{"compound": "Al2GaPAs2", "space_group": "P3m1", "method": "HSE06@PBE", "computed electronic band gap [eV]": 1.93}
{"compound": "lithium calcium silicate", "space_group": "I-42m", "method": "PBEsol", "computed electronic band gap [eV]": 5.38}
{"compound": "AlGa2As3", "space_group": "I-4m2", "system": "+1.5% strain applied along the [100] axis", "method": "PBE0", "computed electronic band gap [eV]": 2.15}
{"compound": "BaSr3F8", "space_group": "Pm-3m", "method": "PBE0@PBE", "computed electronic band gap [eV]": 9.52}
{"compound": "ZnBa2TeO6", "space_group": "Fm-3m", "method": "HSE06@PBE", "computed electronic band gap [eV]": 2.45, "experimental value": "ZnBa2TeO6 (12-layer polytype, R-3m): band gap 3.52 eV (powder, UV-visible absorption)"}
{"compound": "fluorite-type SnO2", "space_group": "Fm-3m", "method": "HSE06", "computed electronic band gap [eV]": 1.54, "experimental value": "SnO2 (P42/mnm): band gap 3.6 eV (n-type)"}
{"compound": "CaRh2P2", "space_group": "I4/mmm", "method": "vdW-DF-cx", "computed electronic band gap [eV]": 0.00}
{"compound": "Al2GaN3", "space_group": "I4/mmm", "system": "uniaxial strain ∥ [100]: +3%, transverse dimensions constant", "method": "revTPSS", "computed electronic band gap [eV]": 2.48, "experimental value": "Al2GaN3 (alloy, P63mc): band gap 4.87 eV (film, optical transmittance and reflectance)"}
{"compound": "Mg2CaAs2", "space_group": "P-3m1", "method": "GW (G0W0@PBE)", "computed electronic band gap [eV]": 2.04}
{"compound": "antifluorite sodium sulfide", "system": "at 3 GPa", "method": "PBEsol", "computed electronic band gap [eV]": 2.70}
{"compound": "cubic double perovskite barium magnesium tungstate", "method": "PBE0@PBE", "computed electronic band gap [eV]": 5.36}
{"compound": "cadmium metaarsenate", "space_group": "P-31m", "system": "+1.5% strain applied along the [0001] axis", "method": "LDA", "computed electronic band gap [eV]": 2.02}
{"compound": "Li2O", "space_group": "Fm-3m", "system": "-2% biaxial strain in the (001) plane", "method": "LDA", "computed electronic band gap [eV]": 4.87, "experimental value": "unstrained Li2O (Fm-3m): optical gap 6.6 eV (optical absorption)"}
{"compound": "InGaN2", "space_group": "R-3m", "method": "LAK", "computed electronic band gap [eV]": 1.55, "experimental value": "In0.5Ga0.5N (alloy, wurtzite, P63mc): band gap 1.75 eV (film, 295 K, optical absorption)"}
{"compound": "YGaN2", "space_group": "P-4m2", "method": "HSE06@PBE", "computed electronic band gap [eV]": 1.58}
{"compound": "Al2AsSb", "space_group": "P-4m2", "method": "HSE06", "computed electronic band gap [eV]": 1.42}